Calculated properties

Compound	Space group	Case	Theory	Remark	Result	observed
Co$_5$Li$_4$O$_9$	C2/m, no. 12	-	r2SCAN+U	-	formation energy -1.59 eV atom⁻¹	-
ZnSrPF	P4/nmm, no. 129	-	DFT-r2SCAN	-	calculated density 4.64 g cm⁻³; formation energy ΔE$_{cp}$ relative to the most competing phases -8 meV atom⁻¹; atomization energy per atom 4.00 eV atom⁻¹	-
TiCl$_3$	C2/c, no. 15	-	r2SCAN+U+rVV10	-	transport spin polarization for the optimal current direction 0.0 %; maximal altermagnetic spin-splitting energy 0.00 eV; mean altermagnetic band splitting 0.000 eV; stabilization energy of the best altermagnetic state over the best non-altermagnetic state -15.6 meV per magnetic atom	-
NiMn(HF2)2F2	P21/c	-	r2SCAN+U	-	maximum atomic magnetic moment μ$_{max}$ 4.11 μ_B; saturation magnetization 0.30 T; energetic preference for ferromagnetism over the lowest-lying alternative ordering -26 meV per magnetic atom	-
Li2CrCl4	Cmmm	-	DFT-PBE	-	volume 20.6 Å3/atom	Li2CrCl4 (C2/c): volume = 20.39 Å³/atom (diffraction)
FeNiF$_6$	R32, no. 155	-	r2SCAN+U	-	calculated density 4.06 g cm⁻³; formation energy ΔE$_{cp}$ relative to the most competing phases 26 meV atom⁻¹	-
SnTh$_2$Se$_5$	Amm2, no. 38	-	r2SCAN+rVV10	-	magnetic moment 0.00 μB per atom	-
BaCl$_3$	Pm-3m, no. 221	no spin	DFT-PBE	-	calculated density 3.79 g cm⁻³; atomization energy per atom 3.21 eV atom⁻¹; Fermi-level density of states 2.19 per eV per atom	-
Th$_3$Bi$_4$O$_8$S$_4$	I4/mmm, no. 139	-	r2SCAN+rVV10	-	magnetic moment 0.00 μB per atom	-
CdTe	I4/m, no. 87	-	DFT-PBE	-	magnetic moment 0.00 μB per atom	-
ScYSe$_3$	Cmcm, no. 63	-	r2SCAN+rVV10	-	calculated VBM–CBM gap 0.45 eV	-
Fe$_2$CaSe$_4$	I422, no. 97	-	DFT-r2SCAN	-	volume 24.5 Å3/atom	-
diamond cubic Si	Fd-3m, no. 227	-	DFT-r2SCAN	-	magnetic moment 0.00 μB per atom	-
MnReB	P6$_2$22, no. 180	-	DFT-r2SCAN	-	formation energy -0.32 eV atom⁻¹	-
sodalite-type Al$_6$Ca$_4$O$_{13}$	-	-	DFT-r2SCAN	-	magnetic moment 0.00 μB per atom	-
Ir$_3$Zr$_2$GdSb$_3$	Imm2, no. 44	-	DFT-r2SCAN	-	volume 22.0 Å3/atom	-
Tl$_4$Rh$_5$Gd	P4/m, no. 83	-	DFT-r2SCAN	-	maximum atomic magnetic moment μ$_{max}$ 7.03 μ_B; saturation magnetization 0.46 T; magnitude of the spin polarization at the Fermi level 5 %; energetic preference for ferromagnetism over the lowest-lying alternative ordering 0.0 meV per magnetic atom	-
CuK$_2$O$_2$	Cmmm, no. 65	-	r2SCAN+rVV10	-	maximum atomic magnetic moment μ$_{max}$ 0.59 μ_B; saturation magnetization 0.00 T; energetic preference for ferromagnetism over the lowest-lying alternative ordering -10 meV per magnetic atom	-
TiFeCsO$_4$	P321, no. 150	transition: Néel	r2SCAN+U fit to orders, mean field	-	T_N^MF (total-energy mapping) 1189 K	-
Ga$_8$Co$_9$Sm$_2$	R-3m, no. 166	-	DFT-r2SCAN	4f moments left out	maximum atomic magnetic moment μ$_{max}$ 1.75 μ_B; saturation magnetization 0.00 T; magnitude of the spin polarization at the Fermi level 0.0 %; energetic preference for ferromagnetism over the lowest-lying alternative ordering -8 meV per magnetic atom	-
YSc5Ni2	P21/m	-	DFT-PBE	-	calculated density 4.15 g cm⁻³; formation energy ΔE$_{cp}$ relative to the most competing phases 13 meV atom⁻¹; atomization energy per atom 4.56 eV atom⁻¹; Fermi-level density of states 1.19 per eV per atom	-
Mn$_3$Tl$_4$Se$_5$	Cm, no. 8	-	r2SCAN+rVV10	-	calculated density 6.89 g cm⁻³; atomization energy per atom 3.43 eV atom⁻¹	-
CrSrSiS$_4$	I-4, no. 82	-	r2SCAN+rVV10	-	volume 22.4 Å3/atom	-
CaC$_2$-III	-	-	DFT-r2SCAN	-	volume 16.1 Å3/atom	CaC2 (P-1): volume = 16.32 Å³/atom (diffraction)
SnGa$_2$Co$_3$	P-6m2, no. 187	-	DFT-r2SCAN	-	formation energy -0.08 eV atom⁻¹	-
G-phase Ni$_{16}$Mg$_6$Si$_7$	-	-	DFT-r2SCAN	-	calculated density 6.05 g cm⁻³; formation energy ΔE$_{cp}$ relative to the most competing phases -59 meV atom⁻¹; atomization energy per atom 4.58 eV atom⁻¹; Fermi-level density of states 0.58 per eV per atom	-
CrRbH$_4$	P-62m, no. 189	-	DFT-r2SCAN	-	volume 13.5 Å3/atom	-
Rh$_6$Si$_2$B	P-62m, no. 189	-	a learned potential, on a structure that the potential relaxed and DFT didn't	-	MLIP-relaxed volume (no DFT relaxation) 12.26 Å3/atom; ΔE$_f$ with both energy and relaxation from an ML potential instead of DFT -0.497 eV atom⁻¹; MLIP energy above competing phases (MLIP-relaxed structure, no DFT relaxation) 88 meV atom⁻¹	-
Cr$_4$Na$_3$O$_8$	C2/m, no. 12	-	DFT-r2SCAN	-	calculated density 4.18 g cm⁻³; formation energy ΔE$_{cp}$ relative to the most competing phases 15 meV atom⁻¹; atomization energy per atom 4.93 eV atom⁻¹; Fermi-level density of states 0.26 per eV per atom	-
trigonal YOF	-	start: r²SCAN	GW (G₀W₀@r2SCAN)	-	calculated VBM–CBM gap 7.56 eV	band gap = 7.2 eV (powder)
Mo$_3$Na$_2$Te$_3$O$_{16}$	C2, no. 5	-	r2SCANh	-	formation energy -1.72 eV atom⁻¹	-
Hg$_3$F$_2$	Cmce, no. 64	-	r2SCAN+D4	-	calculated density 11.17 g cm⁻³	-